Compound & Space group & Case & Functional & Remark & Result & measured \\
\hline
MnGa$_{4}$ & Im-3m, no. 229 & - & GGA-PBE & - & maximum site-projected spin moment 1.228 Bohr magnetons & ordered moment = 0.8 μB (for Mn, at 1.5 K, by neutron powder diffraction, on a polycrystal) \\
InGaPAs & Pmm2, no. 25 & - & PBE0 & - & computed minimum direct band gap 1.539 eV & - \\
GeSiCSn & P3m1 & -2% biaxial strain in the (0001) plane & GGA-PBEsol & - & electronic DOS in a window of about ±0.2 eV centered on the Fermi energy 0.089 states/eV per atom; strain energy per atom 11.77 meV atom⁻¹; avg. in-plane stress (+ = tension) -5.183 GPa & - \\
Ni2ZnGe & Fm-3m & at 3 GPa & GGA-PBEsol & - & softest optical mode frequency at q = 0 (negative if unstable) 158.0 cm⁻¹ & - \\
zincblende cadmium telluride & - & - & TPSS & - & bulk modulus B 35 GPa & bulk modulus = 42.9 GPa \\
Cd$_{3}$HgSe$_{4}$ & P-43m, no. 215 & - & optB86b-vdW & doubtful: the gap is so narrow that the bands may be crossed or inverted & computed energy band gap 0.03 eV & - \\
orthorhombic Al4GaInP6 & C222, no. 21 & uniaxially strained by -1.5% along [010] & GGA-PBEsol & - & unit-cell parameter a 5.566 Å; unit-cell edge length b 16.29 Å; lattice parameter c 5.567 Å; density ρ 3.147 g cm⁻³; mean nearest-neighbor separation 2.375 Å; shortest In–X distance (X in the first shell) 2.512 Å & - \\
wurtzite lithium bromide & P6$_{3}$mc, no. 186 & -3% uniaxial strain parallel to [1-100] & GGA-PBEsol & - & unit-cell parameter a 4.061 Å; lattice parameter c 6.662 Å; density ρ 2.966 g cm⁻³; mean nearest-neighbor separation 2.503 Å; shortest Li–X distance (X in the first shell) 2.503 Å; longest Li–neighbour distance in the first coordination sphere 2.518 Å & unstrained LiBr (phase not stated): density = 3.464 g/cm³ (298 K, cubic) \\